Calculated properties

SnI2, sheet by r2SCAN (remark: doubtful: it includes the strain energy of another functional's geometry) -> formation energy -0.68 eV per atom
RePt3SSe7 [P3m1, no. 156] by LDA -> formation energy -0.27 eV per atom
MgZrTa2O8 [P2] by MACE-MPA-0 (machine-learned potential) -> formation energy -3.16 eV per atom
SbGaAs2 [R3m, no. 160] by PBE -> formation energy 0.00 eV per atom
NbW3CN3 [Cm, no. 8] by MACE-MPA-0 (machine-learned potential) -> formation energy -0.36 eV per atom
Hf2ZrTiO8 [I-42m, no. 121] by MACE-MPA-0 (machine-learned potential) -> formation energy -3.51 eV per atom
Ba2PdHgO4 [P4/mmm, no. 123] by SevenNet-0 (machine-learned potential) -> formation energy -1.56 eV per atom
AuMnP [P-62m, no. 189] by PBEsol -> formation energy 0.13 eV per atom
Rb2V4O9 [P42/m, no. 84] by PBE+U -> formation energy -2.46 eV per atom
LaScO3 [P3m1, no. 156] by SevenNet-0 (machine-learned potential) -> formation energy -3.38 eV per atom
tetragonal perovskite CaMnO3 by PBE -> formation energy -2.30 eV per atom [measured: CaMnO3 (Pnma): formation enthalpy = -1238 kJ/mol (powder)]
RbLaIrO4 [I4mm, no. 107] by MACE-MPA-0 (machine-learned potential) -> formation energy -1.89 eV per atom